CdZn3S3Se [R3m], -1.5% [0001] uniaxial strain, lateral dimensions fixed by HSE06@PBE -> calculated bandgap 2.6 eV
delafossite-type CuTaN2, uniaxial strain ∥ [1-100]: -2% by PBE -> direction-averaged hole mass mh (harmonic mean) 0.328 mₑ, strain energy 5.202 meV/atom, longitudinal stress in uniaxial tension (+) or compression (−) -6.476 GPa
TiTaNbC3 [I4mm], uniaxial strain ∥ [110]: +1% by MACE-MPA-0 (machine-learned potential) -> strain energy 2.035 meV/atom, longitudinal stress in uniaxial tension (+) or compression (−) 5.886 GPa
BaMg2Bi2 [P-3m1], +2.4% [0001] uniaxial strain, lateral dimensions fixed by PET-OMat-S (machine-learned potential) -> strain energy 3.356 meV/atom, longitudinal stress in uniaxial tension (+) or compression (−) 1.260 GPa
Na4ZrCO6 [C2], biaxial ε∥ = -1.5%, (010) plane by PBE -> largest Na–ligand distance in the first coordination shell 2.585 Å, strain along the (010) plane normal 1.792 %
ScGaO3 [R32] by r2SCAN -> elastic constant C33 307.5 GPa, elastic constant C44 83.28 GPa, ν_VRH 0.311, speed of sound (longitudinal, polycrystalline) 8.061 km s⁻¹, S-wave velocity of the polycrystalline material 4.218 km s⁻¹, Debye temperature from elastic constants 638.2 K
LaSO [Cmce] by PBEsol -> mean atomic volume 19 Å³/atom; vs experimental value: volume = 19.43 Å³/atom (diffraction)
rock-salt CaTe [Fm-3m] by MS2 -> mean atomic volume 32 Å³/atom; vs experimental value: volume = 31.93 Å³/atom (diffraction)
NaScF4 [R-3m] by SevenNet-0 (machine-learned potential) -> isotropic shear modulus μ (Hill approximation) 28.01 GPa, E_Hill 72.85 GPa, elastic constant C11 114.1 GPa, elastic constant C12 60.35 GPa, elastic constant C13 33.85 GPa, elastic constant C33 80.67 GPa
Ru [Fm-3m] by LDA -> mean atomic volume 13 Å³/atom; vs experimental value: Ru (P63/mmc): volume = 13.55 Å³/atom (diffraction)
GaAl3B2N6 [Cm] by rev-vdW-DF2 -> lattice parameter a 14.36 Å, unit-cell parameter b 2.783 Å, length of lattice vector c 7.877 Å, calculated density 3.174 g/cm3, mean NN distance 1.649 Å, conventional unit cell angle β 121.6 degrees
YGaPSb [Pmm2] by LDA -> electronic density of states near the Fermi level (within about 0.2 eV) 0.344 states/eV per atom, mean magnitude of the group velocity on the Fermi surface 3.922 10⁵ m/s
CdHgSSe [R3m] by PBEsol -> mean atomic volume 27 Å³/atom
TiNbAlC [P-6m2], -0.5% biaxial strain in the (0001) plane by optB88-vdW -> electronic density of states near the Fermi level (within about 0.2 eV) 0.344 states/eV per atom, strain energy 0.761 meV/atom, mean in-plane stress σ∥ (positive = tensile) -1.710 GPa
ZrCl4 [P2/c], -4.5% [010] uniaxial strain, lateral dimensions fixed by PBE+D3(BJ) (remark: without LO-TO splitting) -> ω_max(Γ) 398 cm⁻¹
WSnS2Se2 [P-6m2] by PBE+D3(BJ) -> calculated density 6.997 g/cm3, mean NN distance 2.610 Å, lattice parameter a 3.307 Å, length of lattice vector c 13.14 Å, mean distance between the tin site and the 6 closest atoms 2.777 Å
MnZnPI [Cm], biaxial ε∥ = +0.75%, (010) plane by PET-OMat-S (machine-learned potential) (remark: doubtful) -> strain energy 0.429 meV/atom, mean in-plane stress σ∥ (positive = tensile) 0.336 GPa
rock-salt CdS [Fm-3m] by HSE06 -> calculated bandgap 0.9 eV; vs experimental value: CdS (P63mc): band gap = 2.4 eV (295 K)
InAlS3 [R32] by PBE -> mean atomic volume 20 Å³/atom
MgZnO2 [Pmc21], uniaxial strain ∥ [100]: +1% by PET-OMat-S+D3(BJ) (machine-learned potential) (remark: without LO-TO splitting) -> ω_max(Γ) 554 cm⁻¹
WMoN2 [P-3m1], uniaxial strain ∥ [0001]: +1% by PET-OMat-S (machine-learned potential) -> mean atomic volume 10 Å³/atom
W2MoO9 [P-3m1] by r2SCAN -> mean atomic volume 14 Å³/atom
SnO2 [P3221] by PBE -> energy relative to the P6222 phase -70.80 meV/atom
KI [P63/mmc] by MACE-MPA-0 (machine-learned potential) (remark: without LO-TO splitting) -> ω_max(Γ) 129 cm⁻¹; vs experimental value: KI (Fm-3m): highest zone-centre phonon = 101 cm⁻¹ (film, far-infrared transmission)
TiO2 [Fd-3m], -0.8% uniaxial strain along [001] by PBE -> calculated bandgap 3.2 eV; vs experimental value: unstrained TiO2 (phase not stated): band gap = 3.0 eV (298 K)
Cr3NiBi4 [P-3m1] by LDA -> magnetic moment 1.3 μ_B/atom
SrCaTi2O6 [Cmmm], biaxial ε∥ = -2%, (001) plane by PBE -> mean atomic volume 12 Å³/atom
δ-VN by PBE -> calculated density 6.176 g/cm3, mean NN distance 2.059 Å, lattice parameter a 4.118 Å, mean distance between the vanadium site and the 6 closest atoms 2.059 Å; vs experimental value: density = 6.11 g/cm³ (cubic), a = 4.137 Å (fcc)
HfZrVN3 [P-3m1], P-3m1 chemical order, 33% hetero-pairs by PBE (remark: doubtful) -> relative energy vs. P3m1 ordering 0.772 meV/atom
FeMoPBi [P3m1], [0001]–[1-100] shear strain: +3.38% by LDA -> density of states at the Fermi energy 0.653 states/eV per atom, mean magnitude of the group velocity on the Fermi surface 2.359 10⁵ m/s, largest atomic spin magnetic moment 0.000 μ_B
wurtzite ZnSe, wurtzite input cell by Stillinger-Weber (force field) -> isotropic shear modulus μ (Hill approximation) 27.08 GPa, E_Hill 71.02 GPa, elastic constant C11 100.5 GPa, elastic constant C12 45.30 GPa, elastic constant C13 42.39 GPa, elastic constant C33 103.2 GPa; vs experimental value: ZnSe (F-43m): shear modulus = 29.1 GPa, Young's modulus = 70 GPa
YAlN2 [R-3m] by TPSS -> me* 0.31 mₑ